Simulation summary

Cd$_7$ZnSe$_8$ (P3m1, #156)
functional: DFT-r2SCAN
electron effective mass m*: 0.10 m₀

Ge2Si3O10 (C2)
functional: DFT-PBE
remark: doubtful: it relaxed to a cell whose proportions differ from the given one's by over 8%
electron effective mass m*: 0.66 m₀

monoclinic Pb4SSeTe2 (#12), -1.5% uniaxial strain along [100]
functional: rev-vdW-DF2
remark: doubtful
electron effective mass m*: 0.12 m₀

14H-carborundum
functional: DFT-PBE
electron effective mass m*: 0.47 m₀
experiment: SiC (phase not stated): electron mass 0.6 m_e

RbOH (Cmcm), +4.5% shear strain between [010] and [001]
functional: DFT-r2SCAN
electron effective mass m*: 0.45 m₀

InGa2AlO6 (Cm), -0.8% biaxial strain in the (001) plane
functional: PBE+D4
electron effective mass m*: 0.23 m₀

double perovskite Ba$_2$CaMoO$_6$, +1.5% biaxial strain in the (001) plane
functional: DFT-PBE
electron effective mass m*: 0.91 m₀

CaMg$_2$Bi$_2$ (P$\bar{3}$m1, #164), +3% uniaxial strain along [0001], other dimensions held
functional: DFT-PBEsol
electron effective mass m*: 0.04 m₀

orthorhombic Hg1 Li1 O4 P1 (Pnma)
functional: DFT-PBE
electron effective mass m*: 0.42 m₀

BeMg$_3$Hg$_3$S$_7$ (R3m, #160)
functional: DFT-PBE
electron effective mass m*: 0.15 m₀

LiSbTi$_2$S$_6$ (R3, #146), +0.75% uniaxial strain along [0001]
functional: DFT-PBE
electron effective mass m*: 1.03 m₀

rock-salt magnesium monosulfide (Fm$\bar{3}$m, #225)
functional: RPBE
electron effective mass m*: 0.35 m₀

3R-tungsten(IV) sulfide (R3m, #160), -3.6% biaxial strain in the (0001) plane, other dimensions held
functional: PBE+D3(BJ)
electron effective mass m*: 0.41 m₀

zirconium(IV) silicate (Cmmm, #65), at 6 GPa
functional: SCAN
electron effective mass m*: 0.61 m₀

Ga$_2$Al$_4$As$_3$Sb$_3$ (Cm, #8), -1.5% biaxial strain in the (100) plane
functional: PBE+D3(BJ)
electron effective mass m*: 0.08 m₀

beta-Ge3N4 (P63/m), +2% biaxial strain in the (0001) plane
functional: PW91
electron effective mass m*: 0.22 m₀

NaAuRe$_2$O$_8$ (I$\bar{4}$, #82)
functional: DFT-PBEsol
electron effective mass m*: 0.71 m₀

ScInN$_2$ (P4/mmm, #123), +1% uniaxial strain along [110]
functional: LAK
electron effective mass m*: 0.14 m₀

SnSi$_2$O$_6$ (C2, #5)
functional: mBJ
electron effective mass m*: 0.80 m₀

GaLuO$_3$ (Imm2, #44)
functional: DFT-r2SCAN
electron effective mass m*: 0.34 m₀

TiGaCl$_6$ (R3, #146)
functional: DFT (LDA)
remark: doubtful: the gap is so narrow that the bands may be inverted
electron effective mass m*: 1.21 m₀

Sn$_2$GeSiO$_8$ (I$\bar{4}$, #82)
functional: DFT-PBE
electron effective mass m*: 0.19 m₀

ZnNiSi2O6 (C2/c)
functional: DFT-PBE
remark: doubtful
electron effective mass m*: 3.93 m₀

Zn3InGaO6 (R3m), +3.6% biaxial strain in the (0001) plane, other dimensions held
functional: DFT (LDA)
electron effective mass m*: 0.17 m₀
experiment: unstrained Zn3InGaO6 (R-3m): electron mass 0.2 m_e (Seebeck coefficient against carrier density)